Simulation summary

r2SCAN+D4 gives C5H7N11O6 [P-1] a mean electron mass of 4.31 electron masses.

PET-MAD-S 1.6+D3(BJ) (machine-learned potential) predicts that Al2Sc2Li4Se3S5 [P1] has a shear modulus (Hill average) of 15.08 GPa, a Young's modulus (Hill average) of 40.28 GPa, a Poisson's ratio (Hill average) of 0.336, a longitudinal speed of sound in a polycrystal of 4.789 km/s, a transverse speed of sound in a polycrystal of 2.380 km/s and an elastic Debye temperature of 283.0 K.

PET-OMat-S (machine-learned potential) predicts that SnCd4Se5 [R-3m] has a shear modulus (Hill average) of 24.74 GPa, a Young's modulus (Hill average) of 64.65 GPa, an elastic constant C11 of 88.94 GPa, an elastic constant C12 of 37.63 GPa, an elastic constant C13 of 41.02 GPa and an elastic constant C33 of 83.57 GPa.

optPBE-vdW predicts that Al2Cu6CoPt3 [Cm] has a net moment of 0.1 μB per atom.

BEEF-vdW gives Ni2FeV [P4/mmm] (under biaxial strain of +1% in the (001) plane) (remark: doubtful) a net moment of 0.2 μB per atom.

DFT (r2SCAN) gives SnCuAu2 [P4/mmm] a calculated band gap of 0.0 eV.

DFT (r2SCAN) predicts that PdBaO3 [P63/mmc] has a volume of 15 Å³ per atom.

PET-OMat-S (machine-learned potential) predicts that GaTi3C [Pm-3m] (under biaxial strain of -1.5% in the (001) plane) has a volume of 14 Å³ per atom.

DFT-LDA gives CuAg2Co [P4/mmm] a density of states within about 0.2 eV of the Fermi level of 0.952 states/eV per atom and a largest spin moment on one atom of 1.703 μB.

SevenNet-0 (machine-learned potential) gives VAg3 [P63/mmc] (remark: without LO-TO splitting) a top optical phonon of 218 cm⁻¹.

r2SCAN+D3(BJ) gives TaS2 [R-3m] (under an applied pressure of 1.5 GPa) a calculated band gap of 0.0 eV.

As measured, unstrained TiS2 (P-3m1) has a volume of 18.96 Å³/atom (diffraction). GFN1-xTB (tight binding) predicts that 1T-TiS2 (+2% [0001] uniaxial strain) (remark: doubtful: it relaxed to a cell whose proportions differ from the given one's by over 8%) has a volume of 18 Å³ per atom.

mBJ predicts that anti-B-sesquioxide-type Mg3N2 [C2/m] has a mean electron mass of 0.26 electron masses.

In the lab, unstrained WMgO4 (P2/c) shows a refractive index of 2.2027 (at 633 nm, greatest principal value, prism coupler). G0W0+BSE gives wolframite-type WMgO4 (under biaxial strain of +1% in the (001) plane) a binding energy of the lowest direct exciton of 1.091 eV, an energy of the lowest bright exciton of 4.495 eV and a refractive index at 589 nm with excitons of 2.127.

SG4 gives Zr2TiV2N5 [R3m] (+1.5% [0001] uniaxial strain) a volume of 10 Å³ per atom.

DFT (r2SCAN) gives PbPtTi [F-43m] an energy of formation of -0.6 eV per atom.